PBEsol run on monoclinic Ga4Te5S (Cm, #8) finished: vL (polycrystal) = 2.736 km s⁻¹, polycrystalline transverse sound velocity = 1.594 km s⁻¹, Debye temperature from elastic wave velocities = 166.4 K
MACE-MPA-0 (machine-learned potential) run on TaNb (Fd-3m) finished: vL (polycrystal) = 4.000 km s⁻¹, polycrystalline transverse sound velocity = 1.233 km s⁻¹, Debye temperature from elastic wave velocities = 158.8 K; vs expt.: TaNb (alloy, Im-3m): Debye temperature 239 K (calorimetric, T³ term of normal-state heat capacity)
PBEsol run on triclinic Sn3GeS8 (P1, #1) finished: vL (polycrystal) = 2.779 km s⁻¹, polycrystalline transverse sound velocity = 1.643 km s⁻¹, Debye temperature from elastic wave velocities = 182.4 K
HSE06 run on rhombohedral ZrNbAlGa3 (R3m, #160) finished: vL (polycrystal) = 5.886 km s⁻¹, polycrystalline transverse sound velocity = 3.431 km s⁻¹, Debye temperature from elastic wave velocities = 447.6 K
r2SCAN run on Eu2Cu2In (Immm) finished: vL (polycrystal) = 3.228 km s⁻¹, polycrystalline transverse sound velocity = 1.715 km s⁻¹, Debye temperature from elastic wave velocities = 199.5 K
PBEsol run on TaNbCo6Al4 (I4/mmm) finished: vL (polycrystal) = 6.534 km s⁻¹, polycrystalline transverse sound velocity = 3.676 km s⁻¹, Debye temperature from elastic wave velocities = 531.2 K
PBEsol run on orthorhombic Zr2TiPt3GeSi2 (Imm2, #44) finished: vL (polycrystal) = 5.186 km s⁻¹, polycrystalline transverse sound velocity = 2.662 km s⁻¹, Debye temperature from elastic wave velocities = 337.7 K
PET-OMat-S (machine-learned potential) run on cubic VCo3Se4 (P-43m, #215) finished: vL (polycrystal) = 2.649 km s⁻¹, polycrystalline transverse sound velocity = 0.989 km s⁻¹, Debye temperature from elastic wave velocities = 123.5 K
PET-OMAD-S (machine-learned potential) run on Ca2PtPd (Fm-3m) finished: vL (polycrystal) = 3.453 km s⁻¹, polycrystalline transverse sound velocity = 1.543 km s⁻¹, Debye temperature from elastic wave velocities = 189.6 K
PBEsol run on monoclinic In2Al3GaAs4Sb2 (Cm, #8) finished: vL (polycrystal) = 4.503 km s⁻¹, polycrystalline transverse sound velocity = 2.496 km s⁻¹, Debye temperature from elastic wave velocities = 277.6 K
PBEsol run on WMo2C3 (Amm2) finished: vL (polycrystal) = 8.176 km s⁻¹, polycrystalline transverse sound velocity = 4.929 km s⁻¹, Debye temperature from elastic wave velocities = 748.2 K
PBEsol run on triclinic Li2V2SeS5 (P1, #1) (remark: doubtful: it relaxed to a cell whose proportions differ from the given one's by over 8%) finished: vL (polycrystal) = 3.253 km s⁻¹, polycrystalline transverse sound velocity = 1.577 km s⁻¹, Debye temperature from elastic wave velocities = 189.8 K
PBEsol run on Zr2TaRh9 (P-3m1) finished: vL (polycrystal) = 6.043 km s⁻¹, polycrystalline transverse sound velocity = 3.417 km s⁻¹, Debye temperature from elastic wave velocities = 462.4 K
PBEsol run on orthorhombic Sr2ZnNi3Si4N2 (C222, #21) finished: vL (polycrystal) = 6.143 km s⁻¹, polycrystalline transverse sound velocity = 3.249 km s⁻¹, Debye temperature from elastic wave velocities = 440.6 K
PBEsol run on monoclinic Ca2La2Al3GaSi4 (Cm, #8) finished: vL (polycrystal) = 5.860 km s⁻¹, polycrystalline transverse sound velocity = 3.580 km s⁻¹, Debye temperature from elastic wave velocities = 421.4 K
PBEsol run on Be2ZnCd3Te6 (P1) finished: vL (polycrystal) = 3.652 km s⁻¹, polycrystalline transverse sound velocity = 1.941 km s⁻¹, Debye temperature from elastic wave velocities = 211.4 K
SevenNet-0 (machine-learned potential) run on cubic TiMoNbIr (F-43m, #216) finished: vL (polycrystal) = 4.958 km s⁻¹, polycrystalline transverse sound velocity = 1.627 km s⁻¹, Debye temperature from elastic wave velocities = 219.4 K
PBEsol run on monoclinic LaAuAl (C2/m, #12) finished: vL (polycrystal) = 3.176 km s⁻¹, polycrystalline transverse sound velocity = 1.574 km s⁻¹, Debye temperature from elastic wave velocities = 181.5 K
PBEsol run on cubic BaCaZnSn (F-43m, #216) finished: vL (polycrystal) = 3.497 km s⁻¹, polycrystalline transverse sound velocity = 2.041 km s⁻¹, Debye temperature from elastic wave velocities = 216.3 K
PBEsol run on Y2SiGeO7 (P21/m) finished: vL (polycrystal) = 6.280 km s⁻¹, polycrystalline transverse sound velocity = 3.473 km s⁻¹, Debye temperature from elastic wave velocities = 488.6 K
PBEsol run on monoclinic Ga2Al2B2Sb5P (C2, #5) finished: vL (polycrystal) = 4.817 km s⁻¹, polycrystalline transverse sound velocity = 2.710 km s⁻¹, Debye temperature from elastic wave velocities = 314.1 K
MACE-MPA-0 (machine-learned potential) run on cubic NbMn4Pb (F-43m, #216) finished: vL (polycrystal) = 4.632 km s⁻¹, polycrystalline transverse sound velocity = 2.119 km s⁻¹, Debye temperature from elastic wave velocities = 296.0 K
HSE03 run on monoclinic Be2SnGeP2As2 (C2, #5) finished: vL (polycrystal) = 5.899 km s⁻¹, polycrystalline transverse sound velocity = 3.578 km s⁻¹, Debye temperature from elastic wave velocities = 435.4 K
PBEsol run on triclinic MgZnCdO3 (P1, #1) finished: vL (polycrystal) = 5.559 km s⁻¹, polycrystalline transverse sound velocity = 2.454 km s⁻¹, Debye temperature from elastic wave velocities = 350.0 K
PBEsol run on orthorhombic Au2Ni3AgIn2 (C222, #21) finished: vL (polycrystal) = 3.930 km s⁻¹, polycrystalline transverse sound velocity = 1.531 km s⁻¹, Debye temperature from elastic wave velocities = 209.0 K
PBEsol run on triclinic In2AlGaSe4 (P1, #1) finished: vL (polycrystal) = 2.671 km s⁻¹, polycrystalline transverse sound velocity = 1.450 km s⁻¹, Debye temperature from elastic wave velocities = 163.1 K
PBEsol run on orthorhombic La2Ir2Zn (Immm, #71) finished: vL (polycrystal) = 3.555 km s⁻¹, polycrystalline transverse sound velocity = 1.399 km s⁻¹, Debye temperature from elastic wave velocities = 170.2 K
PBEsol run on GaB4N3P2 (Imm2) finished: vL (polycrystal) = 9.863 km s⁻¹, polycrystalline transverse sound velocity = 5.775 km s⁻¹, Debye temperature from elastic wave velocities = 908.2 K
PBEsol run on tetragonal CaMgScAg3 (I4/mmm, #139) finished: vL (polycrystal) = 3.663 km s⁻¹, polycrystalline transverse sound velocity = 1.462 km s⁻¹, Debye temperature from elastic wave velocities = 180.3 K
PBEsol run on antifluorite lithium oxide finished: vL (polycrystal) = 9.294 km s⁻¹, polycrystalline transverse sound velocity = 5.873 km s⁻¹, Debye temperature from elastic wave velocities = 961.5 K
PBEsol run on CrAu2Pd (P4/mmm) finished: vL (polycrystal) = 4.074 km s⁻¹, polycrystalline transverse sound velocity = 1.926 km s⁻¹, Debye temperature from elastic wave velocities = 258.1 K
PBEsol run on monoclinic InAl3P2Sb2 (Cm, #8) finished: vL (polycrystal) = 5.056 km s⁻¹, polycrystalline transverse sound velocity = 2.758 km s⁻¹, Debye temperature from elastic wave velocities = 310.5 K